Computed values

| crystal | symmetry | system | functional | remark | result | measured |
|---|---|---|---|---|---|---|
| Mg<sub>4</sub>ZnGa | P4/mmm, #123 | +3% strain along the [100] axis, no transverse cell relaxation | DFT (PBEsol) | doubtful | strain energy per atom 3.400 meV/atom | - |
| AgAlSTe | I2<sub>1</sub>2<sub>1</sub>2<sub>1</sub>, #24 | - | DFT (PBEsol) | - | conduction-band effective mass 0.17 mₑ | - |
| CsScS<sub>2</sub> | P6<sub>3</sub>/mmc, #194 | external pressure of 1 GPa | r2SCAN meta-GGA | - | cell volume per atom 25.4 Å³/atom | - |
| Cu<sub>2</sub>SiS<sub>3</sub> | Cc, #9 | with the lattice vectors of Cu<sub>2</sub>SiSe<sub>3</sub> | HSE06 hybrid DFT | - | calculated smallest direct gap 2.529 eV | - |
| BaPd<sub>2</sub>Si | Pmmn, #59 | - | MACE-MPA-0 (machine-learned potential) | - | E<sub>f</sub> -0.69 eV atom⁻¹ | - |
| NbMoS4 | - | sheet | HSE06 hybrid DFT | doubtful: it includes the strain energy of another functional's geometry | E<sub>f</sub> -1.03 eV atom⁻¹ | - |
| WC-type ZrSe | - | - | MS1 | - | electronic density of states near the Fermi level (within about 0.2 eV) 0.090 states/eV per atom | - |
| Ga<sub>3</sub>InAlN<sub>5</sub> | R3m, #160 | - | revTPSS | doubtful | hole conductivity effective mass (directional harmonic mean) 0.702 mₑ | - |
| RhBiSe | P2<sub>1</sub>3, #198 | - | HSE06 hybrid DFT | - | lattice parameter along the a axis 6.292 Å; D<sub>calc</sub> 10.42 g/cm^3; mean distance to the closest neighbouring atom 2.588 Å; minimum distance from Se to its nearest neighbors 2.541 Å; longest Se bond length in the first coordination shell 2.727 Å | a = 6.283 Å, density 10.47 g/cm³ (pyrite type, 298 K, ordered, X-ray density) |
| NaMgAsI<sub>6</sub> | P312, #149 | - | DFT (PBEsol) | - | ε<sub>s</sub> 12.5 | - |
| bismuthinite (Bi2S3) | Pnma | - | DFT-LDA | - | calculated smallest direct gap 1.285 eV | Bi2S3 (Pnma): smallest direct gap 1.7 eV (electrodeposited film) |
| CO<sub>2</sub> | P4<sub>2</sub>/mnm, #136 | external pressure of 4 GPa | CHGNet 0.3.0+D3(BJ) (machine-learned potential) | doubtful: it relaxed to a cell whose proportions differ from the given one's by over 8%; without LO-TO splitting | top zone-centre optical mode 2363 cm-1 | CO2 (alpha-CO2 (cubic), Pa-3): highest zone-centre phonon 2344 cm⁻¹ (film, 65 K, infrared transmission spectroscopy) |
| Ag2HgSnS2Se2 | C2 | - | r2SCAN+D3(BJ) | doubtful | median energy of optical transitions 3.252 eV | - |
| Be<sub>8</sub>CoIrAl<sub>2</sub> | P-4m2, #115 | -1% uniaxial deformation along [100] | PET-OMAD-S (machine-learned potential) | - | strain energy per atom 0.877 meV/atom; longitudinal stress in uniaxial tension (+) or compression (−) -3.190 GPa | - |
| Cr<sub>2</sub>AlInSe<sub>6</sub> | Cm, #8 | AFM stacking of FM (001) layers | TM | doubtful: it includes the strain energy of another functional's geometry | energy difference ΔE relative to the ferromagnetically initialised solution -2.51 meV per Cr atom | - |
| Rh<sub>3</sub>ReAs<sub>4</sub> | Pm, #6 | - | MACE-MPA-0 (machine-learned potential) | - | lowest ω<sub>opt</sub>(Γ) (< 0 if imaginary) 58.01 cm-1 | - |